Calculated properties

According to r2SCAN, ZrTaGa4 (C2/m) has a bulk modulus of 127 GPa.
At the r2SCAN level, Ba3Co4Al17 (Cmmm) shows a bulk modulus of 69 GPa.
According to r2SCAN+U, spinel CoCr2O4 (Fd-3m) has a bulk modulus of 198 GPa. Experimentally, CoCr2O4 (Fd-3m) has a bulk modulus of 209 GPa (powder, synchrotron XRD in diamond anvil cell).
According to r2SCAN, CdZnSi2P4 (Pc) has a bulk modulus of 87 GPa.
According to r2SCAN, NaCoMnO4 (Pmmn) has a bulk modulus of 99 GPa.
According to r2SCAN, Ta4NbRe5 (Pm) has a bulk modulus of 286 GPa.
According to r2SCAN, Os4GeSi3 (P21) has a bulk modulus of 217 GPa.
According to r2SCAN, Pt15Zn13Al4 (P4mm) has a bulk modulus of 186 GPa.
According to r2SCAN, Ta2O5 (C2/m) has a bulk modulus of 141 GPa.
According to r2SCAN+rVV10, HgCdPd4Te12 (P-1) has a bulk modulus of 59 GPa.
At the r2SCAN level, Y3NiBi3 (I-4m2) shows a bulk modulus of 66 GPa.
According to r2SCAN+rVV10, Ba2AlSbTe2 (Pnma) has a bulk modulus of 33 GPa.
According to r2SCAN, CsTa26Nb4S4 (I4/mmm) has a bulk modulus of 112 GPa.
According to r2SCAN, MnFe3As4 (Pm) has a bulk modulus of 75 GPa.
At the r2SCAN level, Cu2NiGe (P4/mmm) shows a bulk modulus of 168 GPa.
According to r2SCAN+U, Cs8NbMo3O16 (P-1) has a bulk modulus of 21 GPa.
According to r2SCAN+rVV10, KVTe2 (C2/m) has a bulk modulus of 39 GPa.
At the r2SCAN level, BaAlGe (P-6m2) shows a bulk modulus of 48 GPa.
At the r2SCAN+rVV10 level, Zn3SnO2F6 (P2/m) shows a bulk modulus of 135 GPa.
According to r2SCAN, KNb13O33 (Pmmm) has a bulk modulus of 74 GPa.
At the r2SCAN+D4 level, La6GaTe5 (P-3m1) shows a bulk modulus of 56 GPa.
At the r2SCAN level, NaZr8Al2Sn4N4 (Pm) shows a bulk modulus of 77 GPa.
At the r2SCAN level, Mn2Si (I4/mmm) shows a bulk modulus of 119 GPa.
At the r2SCAN+rVV10 level, Ga6Te5Se (P-62m) shows a bulk modulus of 27 GPa.
According to r2SCAN, Ni5Rh2Ga (P4/mmm) has a bulk modulus of 211 GPa.
At the r2SCAN level, Nd3Si6N11 (P21/c) shows a bulk modulus of 178 GPa.
According to r2SCAN+U, SrAg24Ni7F48 (P-1) has a bulk modulus of 71 GPa.
According to r2SCAN+rVV10, ZnTiN2 (P3m1) has a bulk modulus of 214 GPa.
At the PBEsol level, TiTaReAu (P4/nmm) shows a bulk modulus of 228 GPa.
According to r2SCAN, Mn7Al2Bi6 (C2/m) has a bulk modulus of 51 GPa.
According to r2SCAN+rVV10, SrCaI4 (P2/c) has a bulk modulus of 21 GPa.
According to r2SCAN, Pd2RhTe3 (Pnma) has a bulk modulus of 112 GPa.